DFT results

Formula & Symmetry & Method & Remark & Result & measured \\
\hline
tetragonal TiRh & P4/mmm & revPBE & - & lattice parameter a 2.983 Å; lattice parameter c 3.421 Å & a = 2.988, c = 3.35 Å (diffraction) \\
SrBi2Nb2O9 & Cmc21 & DFT-PBE & - & lattice parameter a 25.345 Å; b-axis lattice constant 5.625 Å; lattice parameter c 5.667 Å & a = 25, b = 5.506, c = 5.506 Å (diffraction, on the paper's own axes) \\
monoclinic disodium octaborate & P2$_{1}$/c & vdW-DF2 & - & lattice parameter a 8.487 Å; b-axis lattice constant 17.998 Å; lattice parameter c 6.592 Å; angle between the a and c axes 96.31 degrees & - \\
WCl4 & C2/m & r2SCAN+D4 & - & lattice parameter a 11.879 Å; b-axis lattice constant 6.446 Å; lattice parameter c 8.147 Å; angle between the a and c axes 131.09 degrees & a = 11.782, b = 6.475, c = 8.062 Å (single crystal, single-crystal X-ray diffraction, on the paper's own axes) \\
hexagonal Nd$_{3}$Ni$_{13}$B$_{2}$ & P6/mmm & RPBE & - & lattice parameter a 5.087 Å; lattice parameter c 11.048 Å & a = 5.005, c = 10.904 Å (hexagonal, X-ray diffraction) \\
cubanite (CuFe$_{2}$S$_{3}$) & - & HSEsol & - & lattice parameter a 6.221 Å; b-axis lattice constant 11.063 Å; lattice parameter c 6.449 Å & a = 6.234, b = 11.12, c = 6.468 Å (diffraction, on the paper's own axes) \\
Heusler Co2TiAl & Fm-3m & r2SCAN+D4 & - & lattice parameter a 5.804 Å & a = 5.847 Å (L2_1 (Heusler)) \\
CsIO3 & R3m & DFT-HSE06 & - & lattice parameter a 6.666 Å; lattice parameter c 8.253 Å & a = 6.605, c = 8.087 Å (296 K, diffraction) \\
SrSeO4 & P21/c & DFT (LDA) & - & lattice parameter a 6.737 Å; b-axis lattice constant 7.211 Å; lattice parameter c 8.491 Å; angle between the a and c axes 127.05 degrees & b = 7.34 Å (single crystal, single-crystal X-ray diffraction, on the paper's own axes) \\
pyrochlore silver antimonate & - & MS2 & - & lattice parameter a 10.311 Å & a = 10.32 Å (pyrochlore type, X-ray powder diffraction) \\
rhombohedral arsenic(III) iodide & R$\bar{3}$ & RPBE & it relaxed far from the starting structure & lattice parameter a 8.597 Å; lattice parameter c 29.632 Å & a = 7.209, c = 21.449 Å (D0_5, trigonal) \\
hexagonal close-packed thulium & - & LAK & - & lattice parameter a 3.574 Å; lattice parameter c 5.778 Å & a = 3.538, c = 5.551 Å (hcp, 298 K) \\
hexagonal Lu$_{5}$Si$_{3}$ & P6$_{3}$/mcm & HSE06+D3 & - & lattice parameter a 8.117 Å; lattice parameter c 6.042 Å & a = 8.241 Å (Mn5Si3 type) \\
marcasite iron ditelluride & - & revTPSS & - & lattice parameter a 5.192 Å; b-axis lattice constant 6.174 Å; lattice parameter c 3.834 Å & a = 5.29, b = 6.27, c = 3.86 Å (on the paper's own axes) \\
orthorhombic gadolinium monosilicide & Pnma & DFT-PBEsol & - & lattice parameter a 7.914 Å; b-axis lattice constant 3.826 Å; lattice parameter c 5.695 Å & a = 7.973, b = 3.858, c = 5.753 Å (diffraction, on the paper's own axes) \\
orthorhombic La$_{4}$FeSb$_{2}$Se$_{10}$ & Pbcm & revPBE+D3 & D3 may have made this false & lattice parameter a 15.509 Å; b-axis lattice constant 7.836 Å; lattice parameter c 13.670 Å & a = 15.596, b = 7.869, c = 13.96 Å (293 K, diffraction, on the paper's own axes) \\
CdI2-type magnesium iodide & - & SCAN & - & lattice parameter a 4.173 Å; lattice parameter c 7.094 Å & a = 4.14, c = 6.9 Å (CdI2 type) \\
zinc-blende mercuric selenide & F$\bar{4}$3m & r2SCAN0 & - & lattice parameter a 6.137 Å & a = 6.084 Å (cubic) \\
orthorhombic magnesium niobate & Pbcn & BLYP & - & lattice parameter a 14.415 Å; b-axis lattice constant 5.853 Å; lattice parameter c 5.117 Å & a = 14.188, b = 5.7, c = 5.033 Å (diffraction, on the paper's own axes) \\
trigonal ZrSeS & P3m1 & HSEsol & - & lattice parameter a 3.697 Å; lattice parameter c 6.132 Å & - \\
barite-type lead(II) sulfate & - & rVV10 & - & lattice parameter a 8.507 Å; b-axis lattice constant 5.456 Å; lattice parameter c 7.012 Å & a = 8.48 Å (synchrotron powder XRD, on the paper's own axes) \\
cubic yttrium hexaboride & Pm$\bar{3}$m & BLYP & - & lattice parameter a 4.122 Å & a = 4.08 Å (CaB6 type) \\
cubic perovskite potassium cobalt trifluoride & - & HSE06+D3 & - & lattice parameter a 4.050 Å & a = 4.069 Å (perovskite) \\
Na3VB6O13 & P212121 & PBE+U & it relaxed far from the starting structure & lattice parameter a 7.778 Å; b-axis lattice constant 10.347 Å; lattice parameter c 12.878 Å & a = 7.736, b = 10.188, c = 12.57 Å (273 K, diffraction, on the paper's own axes) \\
orthorhombic iodine & Cmce & r2SCAN0 & - & lattice parameter a 7.624 Å; b-axis lattice constant 4.720 Å; lattice parameter c 9.949 Å & a = 7.27, b = 4.79, c = 9.793 Å (diffraction, on the paper's own axes) \\
monoclinic Li$_{2}$WO$_{3}$(TeO$_{3}$) & P2$_{1}$/c & rev-vdW-DF2 & - & lattice parameter a 5.382 Å; b-axis lattice constant 13.005 Å; lattice parameter c 8.519 Å; angle between the a and c axes 125.21 degrees & - \\
hexagonal Na3Sb & P63/mmc & rVV10 & - & lattice parameter a 5.352 Å; lattice parameter c 9.502 Å & a = 5.355, c = 9.496 Å (Na3As type) \\
cubic Cd$_{4}$As$_{2}$I$_{3}$ & Pa$\bar{3}$ & DFT-PBEsol & - & lattice parameter a 12.960 Å & a = 12.993 Å (diffraction) \\
spinel mercury chromium sulfide & - & DFT-HSE06 & - & lattice parameter a 10.292 Å & a = 10.201 Å (spinel) \\
orthorhombic LaAl & Cmcm & LAK & - & lattice parameter a 9.566 Å; b-axis lattice constant 7.857 Å; lattice parameter c 5.895 Å & - \\
Heusler Pd2ZrAl & Fm-3m & revPBE+D3 & - & lattice parameter a 6.347 Å & a = 6.406 Å (L2_1 Heusler, polycrystal, powder XRD) \\
B20 chromium monosilicide & - & OFR2 & - & lattice parameter a 4.570 Å & a = 4.62 Å (B20 (FeSi type)) \\